compound  space group  system  method  remark  result  observed
CoNiGeSi  Pmn21  -1.2% biaxial strain in the (001) plane  PET-OMat-S (machine-learned potential)  -  V/N 12.5 Å^3/atom  -
indium aluminum oxide (InAlO3)  Cm  -  SCAN  -  ΔEf -2.46 eV per atom  -
rhombohedral graphite (C)  -  -0.75% (0001) biaxial strain  GFN1-xTB (tight binding)  without LO-TO splitting  maximum zone-center phonon frequency (no LO-TO splitting) 1548 cm⁻¹  unstrained C (diamond, Fd-3m): highest zone-centre phonon 1332 cm⁻¹ (single crystal, T2g, Raman)
CdZnO2  P3m1  -1.5% biaxial strain in the (0001) plane, other dimensions held  PBEsol0  -  computed direct gap Eg,dir 2.072 eV  -
polar orthorhombic ZrO2  -  -1.5% axial strain in the [010] direction  PET-MAD-S 1.6 (machine-learned potential)  -  V/N 11.3 Å^3/atom  unstrained ZrO2 (Pca21): volume 11.28 Å³/atom (diffraction)
Ta-Nb-Ru compound Ta5NbRu6  C2/m  at a pressure of 2 GPa  DFT-r2SCAN  -  lattice parameter a 12.91 Å; cell parameter along the b axis 4.303 Å; unit cell dimension c 8.041 Å; density 14.11 g/cm^3; average distance from each atom to its closest neighbor 2.697 Å; d_min(Ru–first shell) 2.651 Å  -
magnesium manganese aluminum sulfide (Mg2Mn3AlS8)  R-3m  keeping the Mg2Mn3AlSe8 lattice  DFT-PBEsol  -  density of electronic states g(E) within roughly 0.4 eV on either side of the Fermi level 0.374 states/eV per atom; electron spin polarization in an energy window around EF 94.48 %; largest single-site spin moment (m_max) 3.831 μ_B  -
BaSiO3  Amm2  +1% (001) biaxial strain  DFT-PBEsol  -  V/N 13.3 Å^3/atom  -
rubidium silver gold sulfide (RbAgAu6S4)  Cm  +1% axial strain in the [010] direction  DFT-PBE  -  lattice parameter a 17.18 Å; unit cell dimension c 8.641 Å; density 7.413 g/cm^3; average distance from each atom to its closest neighbor 2.459 Å; d_min(Ag–first shell) 2.481 Å; longest Ag–neighbour distance in the first coordination sphere 2.859 Å  -
platinum germanide (PtGe2)  P6/mmm  -  vdW-DF-cx  -  computed band gap 0.00 eV  PtGe2 (Pnnm): band gap 0 eV (metallic, no gap)
Sn2GeSi  Pmm2  -  DFT-PBE  -  lattice parameter a 4.285 Å; cell parameter along the b axis 4.346 Å; unit cell dimension c 6.191 Å; density 4.871 g/cm^3; average distance from each atom to its closest neighbor 2.586 Å; d_min(Ge–first shell) 2.517 Å  -
TiSi3O8  C2/m  keeping the GeSi3O8 lattice  DFT-PBE  -  direction-averaged hole mass mh (harmonic mean) 1.492 mₑ  -
open-framework Si (Si24)  -  +3% (100) biaxial strain  GFN1-xTB (tight binding)  doubtful  electron effective mass 0.40 mₑ  unstrained Si (Fd-3m): electron mass 0.26 mₑ (a conductivity mass)
InAlN2  P3m1  -  DFT-PBE  -  computed band gap 0.89 eV  Al0.5In0.5N (alloy, wurtzite, P63mc): optical gap 2.56 eV (film, sputtered on sapphire, degenerate n-type 10^20-10^21 cm-3, Burstein-Moss shifted)
PtCo2Pd5  Pm  -  DFT-PBEsol  -  ⟨dNN⟩ (Pt site, 12-fold coordination) 2.707 Å  -
tin silicide (Sn3Si5)  Cm  -  PET-MAD-S 1.6 (machine-learned potential)  -  ΔEf 0.13 eV per atom  -
strontium magnesium fluoride (SrMgF4)  Cmc2_1  +1% (001) biaxial strain  CHGNet 0.3.0 (machine-learned potential)  -  V/N 14.1 Å^3/atom  unstrained SrMgF4 (P21): volume 13.31 Å³/atom (298 K, diffraction)
Cu-Co-Al compound CuCoAl2  P4/mmm  -  revPBE  -  density of electronic states g(E) within roughly 0.2 eV on either side of the Fermi level 0.520 states/eV per atom; mean Fermi velocity ⟨vF⟩ 4.128 10⁵ m/s; Hill shear modulus 71.72 GPa; VRH Young's modulus 184.4 GPa; elastic modulus C11 204.8 GPa; elastic modulus C12 108.7 GPa  -
lead tin telluride (Pb4SnTe5)  C2/m  +0.5% (100) biaxial strain  DFT-PBEsol  doubtful  direction-averaged hole mass mh (harmonic mean) 0.088 mₑ  -
cadmium rhodium mercury silicide (Cd4Rh2HgSi)  R3m  -  PET-OMAD-S (machine-learned potential)  -  min. optical phonon freq. at Γ (imag. as negative) 40.34 cm⁻¹  -
CrCoAs2  Pmc21  -  MACE-MPA-0 (machine-learned potential)  -  Hill shear modulus 68.12 GPa; VRH Young's modulus 170.2 GPa; Poisson's ratio (Voigt–Reuss–Hill average) 0.249; speed of sound (longitudinal, polycrystalline) 5.182 km/s; vt (polycrystal) 2.995 km/s; Debye temperature (elastic) 408.2 K  -
lithium copper antimonide (Li2CuSb)  Fm-3m  -  DFT-PBEsol  -  V/N 15.3 Å^3/atom  -
zirconium titanium oxide (ZrTiO4)  I-4m2  -  DFT-PBEsol  -  lattice parameter a 3.886 Å; unit cell dimension c 10.13 Å; density 4.409 g/cm^3; average distance from each atom to its closest neighbor 1.978 Å  ZrTiO4 (orthorhombic, Pbcn): density 5.15 g/cm³ (theoretical density from unit cell)
Cu2O  Pn-3m  +1.5% biaxial strain in the (001) plane, other dimensions held  DFT-PBEsol  -  min. optical phonon freq. at Γ (imag. as negative) 67.58 cm⁻¹  -